{"compound": "WPb3O6", "space_group": "Fm-3m, no. 225", "system": "6 GPa", "method": "r²SCAN", "atomic volume [Å3/atom]": 15.2}
{"compound": "Mn2STe", "space_group": "I-42d, no. 122", "method": "LDA", "remark": "not the ground state; doubtful: it includes the strain energy of another functional's geometry", "E_f [eV/atom]": 0.21}
{"compound": "Ce2STeH2", "space_group": "P-3m1, no. 164", "method": "r²SCAN", "theoretical band gap [eV]": 0.00}
{"compound": "Al4PtIr3", "space_group": "R-3m, no. 166", "method": "PET-OMat-S (machine-learned potential)", "single-crystal elastic constant C11 [GPa]": 283.7, "single-crystal elastic constant C12 [GPa]": 211.0, "single-crystal elastic constant C13 [GPa]": 139.2, "single-crystal elastic constant C33 [GPa]": 353.6, "single-crystal elastic constant C44 [GPa]": -33.07}
{"compound": "AsS2", "space_group": "P-3m1, no. 164", "method": "LDA (VWN)", "remark": "doubtful: it includes the strain energy of another functional's geometry", "energy relative to the C2/m phase [meV atom⁻¹]": 62.11}
{"compound": "Al3TeSe2", "space_group": "C2/m, no. 12", "method": "r2SCAN+D3(BJ)", "theoretical Eg (direct) [eV]": 2.176}
{"compound": "Al4InAsSb4", "space_group": "I-4, no. 82", "system": "1 GPa", "method": "r2SCAN+rVV10", "atomic volume [Å3/atom]": 28.3}
{"compound": "PbInPt10", "space_group": "Pmmm, no. 47", "method": "HISS", "atomic volume [Å3/atom]": 15.9}
{"compound": "Cu2In3Bi", "space_group": "Fmm2", "method": "BEEF-vdW", "theoretical band gap [eV]": 0.00}
{"compound": "Mn4Hg3S3Te4", "space_group": "R3m, no. 160", "method": "r²SCAN", "calculated density [g/cm3]": 5.803, "mean nearest-neighbor separation [angstrom]": 2.602, "a-axis length [angstrom]": 4.353, "c-axis lattice parameter [angstrom]": 74.72, "⟨d⟩ from the Mn site to its 4 NNs [angstrom]": 2.632}
{"compound": "Sc3WHf3N8", "space_group": "R-3m", "method": "MACE-MPA-0 (machine-learned potential)", "bulk modulus B [GPa]": 211}
{"compound": "PbS", "space_group": "Cmcm, no. 63", "system": "4 GPa", "method": "RS-DDH", "remark": "doubtful", "imaginary refractive index (589 nm)": 0.639}
{"compound": "Ni5GaSe2", "space_group": "I4/mmm", "method": "PBEsol+DMFT", "max. long-lived d moment (PM state) [μ_B]": 0.089, "largest equal-time local magnetic moment of any d shell [μ_B]": 1.026, "quasiparticle mass renormalisation": 1.410}
{"compound": "FeY2MgO6", "space_group": "C2/m, no. 12", "system": "6 GPa", "method": "HSE", "net magnetization [Bohr magnetons per atom]": 0.20}
{"compound": "Ti2VSi2C5", "space_group": "P3m1, no. 156", "method": "MACE-MPA-0 (machine-learned potential)", "single-crystal elastic constant C44 [GPa]": 50.48, "νH": 0.306, "longitudinal acoustic velocity (polycrystalline average) [km s⁻¹]": 7.955, "polycrystalline shear wave velocity [km s⁻¹]": 4.203, "Debye temperature from elastic constants [K]": 615.7}
{"compound": "PbRb2Br2I2", "space_group": "I4/mmm, no. 139", "method": "LDA (VWN)", "theoretical band gap [eV]": 1.96}
{"compound": "RhAgRb2Cl6", "space_group": "Fm-3m, no. 225", "method": "r²SCAN", "average electron effective mass [mₑ]": 0.46}
{"compound": "Ga2ZnV", "space_group": "I-4m2, no. 119", "method": "vdW-DF3-opt2", "E_f [eV/atom]": -0.11}
{"compound": "Mo2CoSi2", "space_group": "C2/m, no. 12", "method": "MS1", "density of electronic states g(E) within roughly 0.2 eV on either side of the Fermi level [states/eV per atom]": 0.618}
{"compound": "CH3Cl3Sn", "space_group": "Pnma", "system": "+3.6% shear strain between [001] and [010]", "method": "rVV10", "E(ε) − E(0) [meV atom⁻¹]": 0.390, "stress in shear [GPa]": 0.190}
{"compound": "AgInGa5", "space_group": "P4/mmm", "system": "+1.2% biaxial strain in the (110) plane", "method": "LDA", "density of electronic states g(E) within roughly 0.2 eV on either side of the Fermi level [states/eV per atom]": 0.368}
{"compound": "Y4PSe2O", "space_group": "P2/m, no. 10", "method": "r²SCAN", "density of electronic states g(E) within roughly 0.2 eV on either side of the Fermi level [states/eV per atom]": 0.371}
{"compound": "NiCo8Ir2", "space_group": "C2/m, no. 12", "method": "SOGGA11", "net magnetization [Bohr magnetons per atom]": 1.22}
{"compound": "chalcopyrite CdSiAs2", "space_group": "I-42d", "system": "-1% uniaxial strain along [001]", "method": "r²SCAN", "harmonic average of the effective mass of holes over crystal directions [mₑ]": 0.160, "E(ε) − E(0) [meV atom⁻¹]": 0.407, "uniaxial stress (tension positive) [GPa]": -0.484}
{"compound": "Ir4Ni5Pt", "space_group": "Amm2", "method": "PET-OMat-S (machine-learned potential)", "lowest zone-centre optic mode frequency (negative when imaginary) [cm^-1]": 77.11}
{"compound": "FePSe", "space_group": "P2_1/c, no. 14", "system": "ε_[001] = -0.75%, uniaxial", "method": "HSE", "average electron effective mass [mₑ]": 2.45}
{"compound": "Fe2Lu", "space_group": "Fd-3m, no. 227", "method": "r2SCAN+rVV10", "density of electronic states g(E) within roughly 0.2 eV on either side of the Fermi level [states/eV per atom]": 0.991, "electron spin polarization in an energy window around EF [%]": -44.55, "highest spin magnetic moment among all atomic sites [μ_B]": 2.256, "experiment": "ordered moment 1.67 μB (for Fe, polarized neutron scattering)"}
{"compound": "Sc2Se2Te", "space_group": "Immm, no. 71", "system": "-1% biaxial strain parallel to (001)", "method": "PET-OMat-S (machine-learned potential)", "atomic volume [Å3/atom]": 26.9}
{"compound": "MnSn2Se3S3", "space_group": "Cm, no. 8", "method": "HSE", "highest spin magnetic moment among all atomic sites [μ_B]": 3.784}
{"compound": "Sn2TaSSe5", "space_group": "P3m1, no. 156", "method": "r2SCAN+D3(BJ)", "E_f [eV/atom]": -0.58}
{"compound": "MoReS4", "space_group": "P-6m2", "method": "LDA", "density of electronic states g(E) within roughly 0.2 eV on either side of the Fermi level [states/eV per atom]": 0.640, "highest spin magnetic moment among all atomic sites [μ_B]": 0.000}
{"compound": "GaIrTiCa", "space_group": "F-43m, no. 216", "method": "LDA", "remark": "doubtful: it includes the strain energy of another functional's geometry", "E_f [eV/atom]": -0.46}